Calculated properties

HSE06+D4 run on In₃PSbAs (Pmm2) finished: calculated band gap Eg = 0.37 eV
LDA run on fcc Ni, (111) surface, 8.0 Å film finished: calculated band gap Eg = 0.00 eV; vs lab value: bulk Ni (Fm-3m): band gap = 0 eV (a metal, no gap)
rev-vdW-DF2 run on GeSb₂SeTe₃ (R3m), nanosheet, 1 layer (remark: doubtful) finished: ionization potential = 4.73 eV
PET-OMat-S (machine-learned potential) run on Nb4C3N (Pm-3m) finished: mixing enthalpy with respect to Fm-3m NbC and Fm-3m NbN = -14.89 meV atom⁻¹
PBE run on LiAg3 (P63/mmc), neutral Ag interstitial, under +3% of biaxial strain in the (0001) plane, 24-atom cell, Ag-rich (remark: doubtful: it includes the strain energy of another functional's geometry) finished: E_form = 1.97 eV
rev-vdW-DF2 run on ordered Zr₀.₅Ti₀.₅Si₂ (Pm) finished: DOS within ~0.4 eV of EF = 0.289 states/eV per atom
WC run on MoGeSi (I4mm), (110) surface, 11.6 Å film finished: DOS within ~0.2 eV of EF = 0.551 states/eV per atom
PBE+U run on ordered Hf₀.₂₅Ti₀.₇₅O₂ (P2/m), point defect Cl(O) (site 3 of 4), 6.25% Cl finished: total spin moment ms of the cell = 1 μB, largest atomic spin magnetic moment = 0.462 μB
rigid-ion Morse (force field) run on MgZnGe₂O₆ (R3) finished: G_VRH = 89.63 GPa, Young's modulus (Voigt–Reuss–Hill average) = 232.2 GPa, C11 = 383.4 GPa, C12 = 147.8 GPa, C13 = 88.76 GPa, C33 = 309.0 GPa
r2SCAN run on AuGa₂ (Fm-3m), point defect V(Au)⁰, 24-atom cell, Ga-rich finished: E_form = 0.91 eV
r2SCAN run on SnSi2 (C2/m), As substituting for Sn (next to 1 Si and 3 Sn), 25% As finished: lattice parameter a = 17.38 angstrom, unit-cell parameter b = 4.045 angstrom, c-axis length = 8.237 angstrom, average distance from the impurity site to the 4 nearest atoms = 2.618 angstrom, atomic volume change ΔΩ/Ω0 = -2.912 %
rSCAN run on FeSi-type RhSn, (001) surface, 7.6 Å film finished: DOS within ~0.2 eV of EF = 0.568 states/eV per atom
HSE06 run on AlPO4 (P21), (001) surface, 9.0 Å film finished: calculated band gap Eg = 5.45 eV; vs lab value: bulk AlPO4 (phase not stated): optical gap = 8.1 eV
rev-vdW-DF2 run on MoVSeTe₃ (P3m1), point defect P(Te) (site 1 of 3), 1 in 12 finished: spin polarisation of the electronic states near the Fermi level = -15.90 %, total spin moment ms of the cell = 3.2 μB, largest atomic spin magnetic moment = 0.796 μB
PBEsol run on CoNiRu (Imm2), (010) surface, 5.3 Å film finished: DOS within ~0.2 eV of EF = 1.774 states/eV per atom
MACE-MPA-0 (machine-learned potential) run on hcp Gd (P63/mmc) finished: cell volume per atom = 33.0 Å³/atom; vs lab value: volume = 33.10 Å³/atom (diffraction)
PBE+D3(BJ) run on TiSnS4 (C2/m) finished: cell volume per atom = 20.4 Å³/atom
PET-OMat-S (machine-learned potential) run on Ti3AlC (Pm-3m), Hf substituting for Ti, 1 in 24 finished: substitutional energy = 0.33 eV
PBE run on Cs6ZnSe4 (P63mc) finished: calculated band gap Eg = 1.46 eV
LDA run on hexagonal MoSi₂ finished: E_form = -0.55 eV atom⁻¹; vs lab value: MoSi2 (I4/mmm): formation enthalpy = -31.48 kcal/mol, or -0.455 eV/atom (298 K)
r²SCAN+D3(BJ) run on ordered TiS₁.₅Se₀.₅ (P3m1), point defect V(Se)⁰, 24-atom cell finished: average outward displacement of the defect's nearest neighbors = 0.135 angstrom, maximum change in position of a host atom = 0.141 angstrom
PBE+D3(BJ) run on LiGaCl₄ (C2/m) finished: lattice parameter a = 11.86 angstrom, unit-cell parameter b = 3.555 angstrom, c-axis length = 6.117 angstrom, theoretical density = 2.870 g cm⁻³, average nearest-neighbor distance = 2.382 angstrom, angle β between the conventional lattice vectors a and c = 101.5 °
r2SCAN run on K₃P (P6₃/mmc), (0001) surface, 19.4 Å film finished: ionization potential = 2.04 eV
HSE06@PBE run on WSSe (P-3m1), sheet, 1 layer (remark: doubtful) finished: ionization potential = 6.01 eV
PBEsol run on ZnSnSb2 (P-4m2) finished: lattice parameter a = 4.529 angstrom, c-axis length = 5.031 angstrom, theoretical density = 6.880 g cm⁻³, average nearest-neighbor distance = 2.908 angstrom, shortest interatomic distance = 2.908 angstrom; vs lab value: ZnSnSb2 (phase not stated): density = 5.67 g/cm³ (298 K, X-ray)
PET-OMat-S (machine-learned potential) run on C11b WSi₂, point defect V(Si)⁰, 27-atom cell, W-rich finished: E_form = 1.74 eV
PBE run on MgVAs₂ (P6₃/mmc) finished: DOS within ~0.4 eV of EF = 0.401 states/eV per atom, spin polarisation of the electronic states near the Fermi level = -12.93 %, largest atomic spin magnetic moment = 0.838 μB
PBEsol run on ordered K₀.₅Na₀.₅F (R-3m), (11-20) surface, 5.2 Å film finished: surface energy per unit area = 0.46 J/m^2
HSE06@PBE run on InAlO₃ (P6₃/mmc), (10-10) surface, 11.3 Å film finished: ionization potential = 6.82 eV
revPBE run on KLuF₄ (R-3m) finished: conduction-band effective mass = 0.54 m_e
PBE run on TaMo (Pm-3m), (110) surface, 4.5 Å film finished: E_vac − EF = 4.57 eV
PBEsol run on PbSn₂SSe₂ (P-3m1), (10-10) surface, 7.3 Å film finished: CBM depth below vacuum = 4.47 eV